[r2SCAN meta-GGA] Hf4SSe7 (space group P3m1), +2% biaxial strain in the (0001) plane, other dimensions held: computed E_g = 0.95 eV
[PBE0@PBE] ordered Mg0.5Zn0.5Se (space group P6_3mc): computed E_g = 3.54 eV
[HSEsol] rutile (titania): computed E_g = 3.28 eV; vs expt.: band gap 3.0 eV (rutile)
[HSE06 hybrid DFT] cubic strontium titanium oxide (space group Pm-3m), uniaxial strain ε = -4.5% along [111]: computed E_g = 3.13 eV; vs expt.: unstrained SrTiO3 (perovskite, Pm-3m): band gap 3.25 eV (indirect)
[HSE06@PBE] aluminium sulphide (space group R-3c): computed E_g = 3.36 eV; vs expt.: Al2S3 (α, P61): band gap 4.1 eV (300 K)
[DFT-LDA] AlRu3 (space group Fm-3m): computed E_g = 0.00 eV
[HSEsol] Ba2OsGaO6 (space group Fm-3m), on the lattice of Sr2OsGaO6: computed E_g = 1.77 eV
[optB88-vdW] LaBi2 (space group Cmce): computed E_g = 0.00 eV
[HSE06@PBE] SnHfO4 (space group Cmmm): computed E_g = 3.91 eV
[DFT (PBEsol)] ordered CdS0.5Se0.5 (space group P3m1), uniaxial strain ε = +1.5% along [0001]: computed E_g = 0.61 eV
[DFT (PBE)] ferroelectric LN (space group R3c): computed E_g = 3.52 eV; vs expt.: optical gap 3.83 eV (optical absorption)
[WC] SnCsCl2Br perovskite (space group P4/mmm), (001) in-plane biaxial strain of +3%: computed E_g = 0.80 eV; vs expt.: unstrained SnCsCl2Br (alloy, Pm-3m): band gap 2.42 eV (diffuse reflectance)